Simulation summary

At the EAM (force field) level, W5Ta3 in R32, rhombohedral shows a mean atomic volume of 17.3 Å^3/atom.
At the r2SCAN+SOC level, BaMgZn2 in R3m shows a mean atomic volume of 27.5 Å^3/atom.
At the DFT-r2SCAN level, Ag12NbZrSb2 in I4/mmm, tetragonal shows a mean atomic volume of 18.9 Å^3/atom.
According to AM05, AlCr2TaC2 in P6_3/mmc, hexagonal has a calculated energy band gap of 0.00 eV.
At the DFT-HSE06 level, ZnPd3O6 in Cmmm, orthorhombic (-0.5% strain applied along the [010] axis) shows a mean atomic volume of 10.8 Å^3/atom.
According to PBEsol+DMFT, FeSi in Pm-3m, cubic has a largest screened d-shell local moment in the paramagnetic phase of 0.093 Bohr magnetons, a maximum instantaneous local moment of a d shell of 1.553 Bohr magnetons and an effective mass enhancement of 1.307.
According to DFT-HSE06, Cu3Ni2Co2 in Imm2, orthorhombic (-0.5% strain applied along the [001] axis) has an average DOS within approximately ±0.2 eV of the Fermi level of 0.342 states/eV per atom, a spin polarisation near the Fermi level of -34.26 % and a maximum site-projected spin moment of 2.207 Bohr magnetons.
At the MACE-MPA-0 (machine-learned potential) level, Fe5PtCo in R3m, rhombohedral shows a mean atomic volume of 12.7 Å^3/atom.
At the DFT-PBEsol level, MgC2 in P4_2/mnm, tetragonal shows a reciprocal of the direction-averaged inverse hole effective mass of 1.418 m_0.
According to DFT-PBEsol, Fe2YSrO5 in P4/mmm, tetragonal has a ΔEf of -2.28 eV atom⁻¹.
At the WC level, Ca5Au2 in C2/c (-2.4% uniaxial strain along [010]) shows an average DOS within approximately ±0.4 eV of the Fermi level of 0.809 states/eV per atom.
According to DFT (LDA), CBr4 in I-42m, tetragonal (under 2 GPa pressure) has a calculated minimum vertical band gap of 2.604 eV.
According to optB88-vdW, SnZrNi2O6 in R3, rhombohedral (alternating spin-up and spin-down (0001) planes) (remark: doubtful: it includes the strain energy of another functional's geometry) has an energy with respect to the ferromagnetically initialized state of -59.15 meV per Ni atom.
At the GW (G0W0@r2SCAN) level, GaAl4P3As2 in Cm, monoclinic shows a calculated minimum vertical band gap of 1.969 eV.
At the HSE06+D3 level, CS14 in R-3m, rhombohedral (under 1 GPa pressure) (remark: without LO-TO splitting) shows a top zone-centre optical mode of 1566 cm-1.
According to MACE-MPA-0 (machine-learned potential), NbCs3O8 in I-42m, tetragonal has a lowest optical phonon frequency at Γ (imaginary shown as negative) of 49.48 cm-1.
According to DFT-HSE06, orthorhombic perovskite VScO3 has a mean atomic volume of 10.2 Å^3/atom.
According to DFT-r2SCAN, TiSnTaS6 in R3 (remark: doubtful: it includes the strain energy of another functional's geometry) has a ΔEf of -1.04 eV atom⁻¹.
At the DFT-r2SCAN level, YbI2 in Pnma, orthorhombic (using the EuI2 cell parameters) shows a calculated minimum vertical band gap of 1.042 eV.
At the DFT-PBEsol level, NiW3MoSi7 in Pmm2, orthorhombic shows an average DOS within approximately ±0.4 eV of the Fermi level of 0.530 states/eV per atom.
At the HSE06+BSE level, SiH4 in C2/c, monoclinic shows a lowest direct exciton binding energy of 1.921 eV, a lowest optically allowed excitonic transition energy of 6.039 eV, an absorption edge at α = 10 μm⁻¹ of 5.923 eV, a power reflection coefficient at 589 nm of 7.170 % and a refractive index at 589 nm of 1.731.
At the DFT-PBEsol level, AgSc2CSn in P4/mmm, tetragonal (using the MgSc2CSn cell parameters) shows an avg. NN distance rNN of 2.399 angstrom and an average distance from the Ag site to its 2 nearest neighbors of 2.175 angstrom.
According to DFT-r2SCAN, Co8Ge in I4/mmm, tetragonal has a crystal density of 9.007 g/cm³, an avg. NN distance rNN of 2.441 angstrom, a lattice parameter a of 7.514 angstrom, a lattice constant c of 3.554 angstrom and an average distance from the Co site to its 12 nearest neighbors of 2.503 angstrom.
According to DFT-HSE06, Li3PTe2S2 in Pc, monoclinic has a calculated minimum vertical band gap of 2.156 eV.
According to DFT-PBEsol, AuUCsTe3 in Cmcm, orthorhombic (ε_biax = +2.4% in the (010) plane) has a mean atomic volume of 34.7 Å^3/atom.
According to DFT-r2SCAN, W2Nb2C3 in C2/m has an average DOS within approximately ±0.2 eV of the Fermi level of 0.362 states/eV per atom.
According to DFT-PBEsol, Ga4SrBaO8 in P1, triclinic (using the BaSrAl4O8 cell parameters) has a conduction-band effective mass of 0.35 m_0.
At the DFT-HSE06 level, Ni4Pt in I4/mmm, tetragonal shows a calculated energy band gap of 0.00 eV.
At the DFT-r2SCAN level, Sn4RhIr in P4/mmm, tetragonal shows a calculated energy band gap of 0.00 eV.
As measured, CrB2 (P6/mmm) has a density of 5.22 g/cm³ (pycnometry). At the DFT-PBEsol level, CrB2 in Cmmm (spins up-down-up-down) shows a lattice parameter a of 2.952 angstrom, a unit-cell edge length b of 5.077 angstrom, a lattice constant c of 2.997 angstrom, a crystal density of 5.443 g/cm³ and an avg. NN distance rNN of 1.884 angstrom.
Experimentally, SiC (F-43m) has a band gap of 2.4 eV (cubic 3C zincblende). According to QSGW, 3C-SiC in F-43m, cubic has a calculated energy band gap of 2.61 eV.
According to HSE06+D3, C5H8Te3 in C2/c, monoclinic has a conduction-band effective mass of 1.03 m_0.